Calculations on InAl3N3Sb (Pm) (on the lattice of InAl3N3As) with rMS-RPBEl yield an electronic density of states near the Fermi level (within about 0.2 eV) of 0.150 states/eV per atom.

Calculations on tetragonal Rb2CdF2I2 (I4/mmm) (-1.5% equibiaxial strain in (001)) with DFT (r2SCAN) yield a calculated minimum vertical band gap of 3.013 eV.

With hybrid DFT (HSE06), we obtain for monoclinic SrNbO2 (C2/m) (at the lattice parameters of SrVO2) (remark: doubtful: a missing or small moment may come from starting with too little spin, or none) an electronic density of states near the Fermi level (within about 0.4 eV) of 0.415 states/eV per atom.

Calculations on Sr3CaBr8 (I4/mmm) (+1.5% uniaxial strain along [001]) with EV93 yield a calculated band gap of 4.74 eV.

Calculations on trigonal Hf2NbC3 (P-3m1) with r2SCAN+SOC yield an electronic density of states near the Fermi level (within about 0.2 eV) of 0.248 states/eV per atom.

Calculations on rhombohedral Ba2Rh2Zn (R-3m) with DFT (PBEsol) (remark: doubtful: the cell's symmetry or starting geometry may have kept it from a lower structure) yield an electronic density of states near the Fermi level (within about 0.2 eV) of 0.825 states/eV per atom.

Calculations on tetragonal CaLa2YRu (P4/mmm) with hybrid DFT (HSE06) (remark: doubtful: it includes the strain energy of another functional's geometry) yield a formation enthalpy of -0.21 eV/atom.

With DFT-LDA, we obtain for monoclinic Nb2Se3 (P2_1/m) (at the lattice parameters of Sb2Se3) an electronic density of states near the Fermi level (within about 0.2 eV) of 0.749 states/eV per atom.

With PET-OMAD-S (machine-learned potential), we obtain for cubic Si4Ge3C (P-43m) an energy of mixing ΔE_mix (reference states: SiC and SiGe, both in space group F-43m) of 223.4 meV per atom.

With optB88-vdW, we obtain for tetragonal FeCo2Sn4 (I4/mmm) a net spin moment of 0.28 μ_B/atom.

With PET-MAD-S 1.6 (machine-learned potential), we obtain for tetragonal Nb4N5 (I4/m) (+0.8% equibiaxial strain in (001)) an elastic strain energy of 2.357 meV per atom and an average in-plane stress (tensile positive) of 4.045 GPa.

Calculations on trigonal Sc2Ge (P-3m1) with HISS yield a calculated band gap of 0.00 eV.

Calculations on tetragonal CsRbLi2Se2 (P4mm) with OFR2 yield a calculated minimum vertical band gap of 2.752 eV.

Calculations on tetragonal PtNi4Al5 (P4/mmm) with DFT (r2SCAN) yield an electronic density of states near the Fermi level (within about 0.2 eV) of 0.397 states/eV per atom.

Calculations on tetragonal Cu2MgGeTe4 (I-4) with PET-MAD-S 1.6 (machine-learned potential) yield a lowest optical phonon frequency at Γ (imaginary shown as negative) of 53.50 cm⁻¹.

Experiment gives unstrained SrO (Fm-3m) a volume of 17.01 Å³/atom (diffraction). With r2SCAN+D4, we obtain for NaCl-type strontium oxide (-1.6% [111] uniaxial strain) a mean atomic volume of 16.9 Å³/atom.